DFT results

B4C in Cm, on the r2SCAN structure
functional: G0W0@r²SCAN
calculated minimum direct band gap: 4.39 eV
experimental value: B4C (icosahedral, R-3m): band gap = 2.0 eV

cubic barium zirconium oxide, on the r2SCAN structure
functional: HSE06 with spin-orbit coupling
calculated minimum direct band gap: 4.90 eV
experimental value: smallest direct gap = 4.86 eV (cubic perovskite, UV-visible transmittance)

Cs2HgCl4 (caesium tetrachloromercurate) in Pnma
functional: PBE+D3
calculated minimum direct band gap: 2.95 eV

Hg3AsS4Br in P63mc, on the r2SCAN structure
functional: G0W0@HSE06
calculated minimum direct band gap: 3.16 eV

Pb4Ga4GeS12 in P-421c, on the r2SCAN structure
functional: B3LYP
calculated minimum direct band gap: 3.64 eV
experimental value: band gap = 2.35 eV (tetragonal, approximate)

Ba2HgS5 in Pnma, on the r2SCAN+rVV10 structure
functional: HSE06 with spin-orbit coupling
calculated minimum direct band gap: 2.66 eV

Na7Co2O6 in C2/c
functional: r²SCAN0
calculated minimum direct band gap: 3.64 eV

Ba2In2Se5 in Pbca, on the r2SCAN+rVV10 structure
functional: HISS
calculated minimum direct band gap: 2.73 eV

tetragonal bismuthyl chloride in P4/nmm
functional: RPBE
remark: it relaxed far from the starting structure
calculated minimum direct band gap: 3.29 eV
experimental value: smallest direct gap = 3.5 eV (298 K, optical absorption)

spinel ZnFe2O4 in Fd-3m
functional: RPBE
calculated minimum direct band gap: 0.54 eV
experimental value: smallest direct gap = 2.3 eV (spinel, optical)

K2Mn(SO4)2·2H2O in P-1, on the r2SCAN+U structure
functional: HSE06 hybrid DFT
calculated minimum direct band gap: 6.08 eV

In(OH)3 (indium trihydroxide) in R-3
functional: HSE06 hybrid DFT
calculated minimum direct band gap: 4.76 eV
experimental value: In(OH)3 (Im-3): band gap = 5.15 eV

cubic double perovskite barium zinc tungstate, on the r2SCAN structure
functional: r²SCANh
calculated minimum direct band gap: 4.34 eV

trigonal caesium bismuth bromide, on the r2SCAN+rVV10 structure
functional: evGW0
calculated minimum direct band gap: 4.31 eV
experimental value: band gap = 2.5 eV

YAG (yttrium aluminium garnet) in Ia-3d, on the r2SCAN structure
functional: r²SCAN0
calculated minimum direct band gap: 7.37 eV
experimental value: optical gap = 6.2 eV (garnet, approximate, ultraviolet absorption)

chalcopyrite-type zinc tin antimonide
functional: HSE06 hybrid DFT
calculated minimum direct band gap: 0.49 eV
experimental value: band gap = 0.4 eV

rock-salt BaO in Fm-3m
functional: r²SCAN0
calculated minimum direct band gap: 4.23 eV
experimental value: smallest direct gap = 3.98 eV (NaCl type, single crystal, 2 K, direct gap at X point)

TeCl4 (tellurium(IV) chloride) in C2/c
functional: revTPSS
remark: it relaxed far from the starting structure
calculated minimum direct band gap: 3.38 eV

Gd4GaSbS9 in Aea2
functional: HSEsol
calculated minimum direct band gap: 3.07 eV
experimental value: band gap = 2.41 eV (orthorhombic)

chalcopyrite copper indium ditelluride, on the r2SCAN+rVV10 structure
functional: HISS
calculated minimum direct band gap: 1.36 eV
experimental value: band gap = 0.95 eV (chalcopyrite, 298 K)

Rb2AgVS4 in Fddd, on the r2SCAN+rVV10 structure
functional: PBE0
calculated minimum direct band gap: 3.21 eV

InSb2S4Cl in C2/m, on the r2SCAN+rVV10 structure
functional: TASK
calculated minimum direct band gap: 2.34 eV
experimental value: band gap = 1.8 eV (UV-vis diffuse reflectance)

K2SiO3 in P21/c
functional: DFT (PBE)
remark: it relaxed far from the starting structure
calculated minimum direct band gap: 3.74 eV

rock salt samarium(II) telluride in Fm-3m, 4f electrons in the valence, on the r2SCAN+U structure
functional: HISS
calculated minimum direct band gap: 1.77 eV
experimental value: band gap = 0.63 eV

Zn3As2 (trizinc diarsenide) in P42/nmc, on the r2SCAN structure
functional: G0W0@HSE06
calculated minimum direct band gap: 0.80 eV
experimental value: Zn3As2 (I41/acd): band gap = 1.0 eV

CaSnO3 in Pnma
functional: HSE06, corrected for spin-orbit coupling
calculated minimum direct band gap: 4.32 eV

Zn2MoO4(SeO3) in P21, on the r2SCAN structure
functional: HISS
calculated minimum direct band gap: 5.97 eV

TaCl3 (tantalum(III) chloride) in C2/m
functional: r²SCANh
calculated minimum direct band gap: 1.32 eV

K2ReH9 (potassium enneahydridorhenate) in P-62m
functional: PBE0
calculated minimum direct band gap: 7.28 eV

α-trimagnesium dibismuthide
functional: HSE06+D3
calculated minimum direct band gap: 0.63 eV

Ba2V2Te2O11 in P21/m, on the r2SCAN structure
functional: DD-RSH-CAM with spin-orbit coupling
calculated minimum direct band gap: 6.14 eV

zinc blende boron monophosphide in F-43m
functional: r²SCAN+D4
calculated minimum direct band gap: 3.62 eV
experimental value: BP (F-43m): smallest direct gap = 4.25 eV (film, photo- and electroreflectance)